According to DFT (PBE), InGaAlP3 (space group P3m1) has a hole mass (harmonic mean over directions) of 0.231 m_e, a shear modulus (Hill average) of 41.53 GPa, a Young's modulus (Hill average) of 104.4 GPa, an elastic constant C11 of 132.3 GPa and an elastic constant C12 of 42.97 GPa.

At the DFT (PBEsol) level, MgCd2Zn3O6 (space group Cm) shows a lattice constant a of 12.37 Å, a lattice constant b of 3.336 Å, a lattice constant c of 7.984 Å, a density of 5.663 g/cm³, a mean distance to the nearest neighbour of 2.005 Å and a β of the conventional cell of 105.5 °.

At the r2SCAN meta-GGA level, Hf2ZrTiO8 (space group P-42m) (+2.4% biaxial strain in the (001) plane) (remark: doubtful) shows a hole mass (harmonic mean over directions) of 2.535 m_e and an energy relative to the unstrained cell of 16.59 meV/atom.

At the DFT (PBE) level, Ge2Sc2Te5 (space group Cm) (remark: doubtful) shows a mean electron mass of 0.81 electron masses.

At the DFT (PBE) level, Ti2MoIrSi4 (space group Pm) shows a volume of 14 Å³ per atom.

At the GFN1-xTB (tight binding) level, a sheet of PtS2 (under an in-plane biaxial strain of +4.8%) shows a lowest optical phonon at the zone centre (negative if imaginary) of 245.7 cm⁻¹.

At the DFT (PBEsol) level, Sr2VNbO6 (space group P4/mmm) (remark: doubtful: it includes the strain energy of another functional's geometry) shows an energy of formation of -2.9 eV per atom.

At the r2SCAN meta-GGA level, TaGeSi (space group Fdd2) shows a density of states within about 0.2 eV of the Fermi level of 0.252 states/eV per atom.

At the HSE06@PBE level, a sheet of W2SSe3 shows a computed smallest direct gap of 2.198 eV.

According to LAK, LuYAl2O6 (space group R32) has an energy of formation of -3.6 eV per atom.

At the r2SCAN meta-GGA level, Fe4TeSeO12 (space group Cmmm) shows a density of states within about 0.4 eV of the Fermi level of 0.370 states/eV per atom, a spin polarisation near the Fermi level of 10.51 % and a largest spin moment on one atom of 2.617 μB.

At the MACE-MPA-0 (machine-learned potential) level, Ba3Ag2 (space group R-3) (uniaxial strain ε = -2% along [11-20]) shows a volume of 41 Å³ per atom.

According to Stillinger-Weber (force field), CdZnS2 (space group R3m) (under biaxial strain of -1.5% in the (10-10) plane) has a volume of 22 Å³ per atom.

According to PET-MAD-S 1.6 (machine-learned potential), Sr2AlTaO6 (space group P4/mmm) (uniaxial strain ε = -0.5% along [100]) has a volume of 12 Å³ per atom.

At the DFT (PBE) level, D1a WNi4 shows a density of states within about 0.2 eV of the Fermi level of 0.909 states/eV per atom.

According to HSE06 hybrid DFT, K2Ag2SiGeO6 (space group C2) has a computed smallest direct gap of 2.819 eV.

According to optB88-vdW, WMoS2Se2 (space group P-6m2) has a hole mass (harmonic mean over directions) of 0.758 m_e.

At the PET-MAD-S 1.6+D3(BJ) (machine-learned potential) level, In3GaSe4 (space group P3m1) (under biaxial strain of +0.5% in the (0001) plane) shows a volume of 28 Å³ per atom.

At the DFT (PBE) level, B1 LaSb (under biaxial strain of -2% in the (001) plane) shows a volume of 34 Å³ per atom. As measured, unstrained LaSb (Fm-3m) has a volume of 33.93 Å³/atom (diffraction).

According to GFN1-xTB (tight binding), a sheet of TiS2 has a computed band gap of 0.5 eV.

At the PBE+D3(BJ) level, CdI2-type MgBr2 (under biaxial strain of -0.5% in the (0001) plane) shows an energy relative to the unstrained cell of 0.367 meV/atom and a mean in-plane stress, positive in tension of -0.377 GPa.

At the r2SCAN meta-GGA level, InGaTeSe (space group P2/m) (under 3 GPa) shows a longest distance from Se to its first shell of neighbours of 2.978 Å and a change in volume of -5.846 %.

According to PET-OMAD-S (machine-learned potential), CaSnO3 (space group Pm-3m) (keeping the CaTiO3 lattice) has a lowest optical phonon at the zone centre (negative if imaginary) of -93.85 cm⁻¹.

According to r2SCAN meta-GGA, Hf3ZrN4 (space group Pm-3m) has an energy of formation of -2.0 eV per atom.

At the MACE-MPA-0+D3(BJ) (machine-learned potential) level, Hf2TiVO8 (space group Cm) (+3.6% biaxial strain in the (001) plane) shows a volume of 14 Å³ per atom.

According to r2SCAN meta-GGA, In4Ga3AlN8 (space group P3m1) has a computed band gap of 0.3 eV.

According to r2SCAN meta-GGA, R-Nb2O5 (space group C2/m) (remark: doubtful: it includes the strain energy of another functional's geometry) has an energy of formation of -2.9 eV per atom. Measurements on Nb2O5 (high-temperature form, P2/m) find a formation enthalpy of -454 kcal/mol (298 K).

According to DFT (PBE), rocksalt LaSe (space group Fm-3m) has a density of states within about 0.2 eV of the Fermi level of 0.631 states/eV per atom and a mean Fermi velocity of 6.556 10⁵ m/s.

At the SCAN level, Zn2AgAl (space group F-43m) (keeping the Li2AgAl lattice) shows a density of states within about 0.2 eV of the Fermi level of 0.342 states/eV per atom and a mean Fermi velocity of 11.46 10⁵ m/s.

At the LAK level, HfTiV2O8 (space group Imm2) (biaxially strained by +1.6% in the (001) plane, cell otherwise fixed) shows a density of states within about 0.4 eV of the Fermi level of 0.294 states/eV per atom, a spin polarisation near the Fermi level of 99.97 % and a largest spin moment on one atom of 1.131 μB.

At the HSE06 hybrid DFT level, a sheet of SnZnSSe shows a computed band gap of 0.7 eV.

According to DFT (PBEsol), Pb2AsVO6 (space group Pmm2) (keeping the Pb2AsTaO6 lattice) has a density of states within about 0.2 eV of the Fermi level of 0.207 states/eV per atom, a spin polarisation near the Fermi level of 68.05 % and a largest spin moment on one atom of 0.207 μB.